First-principles data

r2SCAN+rVV10 predicts that the (01-12) surface plane of Br4H3Tl (R-3c, rhombohedral) has an E_surf of 0.18 J/m².
r2SCAN+rVV10 predicts that Ag3AlP2 (I-42d, tetragonal) has a total magnetic moment per atom of 0.00 μB per atom.
r2SCAN+rVV10 gives Ni2SbP (Pmma) a total magnetic moment per atom of 0.00 μB per atom.
DFT (r2SCAN) gives CoMn2Zn (P4/nmm, tetragonal) a ΔEf of -0.19 eV atom⁻¹.
DFT (r2SCAN) gives the (101) surface plane of Nb2Ta (I4/mmm, tetragonal) a workfunction of 3.64 eV.
hybrid DFT (HSE06) gives NNbO3Zr (P21, monoclinic) a calculated direct band gap of 3.85 eV.
DFT (r2SCAN) gives AsPtSr (P63/mmc, hexagonal) a calculated band gap of 0.00 eV. When AsPtSr (P63/mmc) is measured, the band gap is 0 eV (a metal, no gap).
r2SCANh predicts that GaO8SbTi2 (Immm, orthorhombic) has a calculated band gap of 3.01 eV.